First-principles data

calcium zinc antimonide (CaZn2Sb2) in P-3m1, no. 164 was studied in r²SCAN, where its density equals 5.40 g/cm³ and its energy above competing phases equals -43 meV/atom.

The (110) surface of Ti3IrN in Cmcm was studied in PBEsol, where its work function equals 3.49 eV.

nickel phosphide (Ni5P4) in P63mc, no. 186 was studied in r²SCAN, where its volume equals 11.9 Å³/atom. Experimentally, it has a volume of 12.20 Å³/atom (293 K, diffraction).

MnTeO3 in Pnma, no. 62 was studied in HSE06, where its volume equals 13.1 Å³/atom.

Within r²SCAN, Ti2V3C4 in C2/m is found to have a formation energy of -0.75 eV/atom.

The (112) surface plane of magnesium nickel germanide (MgNiGe) in Pnma, no. 62 (no spin) was studied in r²SCAN, where its work function equals 4.19 eV.

manganese titanium oxide (Mn2Ti3O8) in Pmna, no. 53 was studied in HSE06, where its net magnetic moment equals 0.00 μB/atom.

Within r2SCAN+rVV10, calcium zirconium selenide (Ca6ZrSe8) in Fm-3m, no. 225 is found to have a bulk modulus of 48 GPa.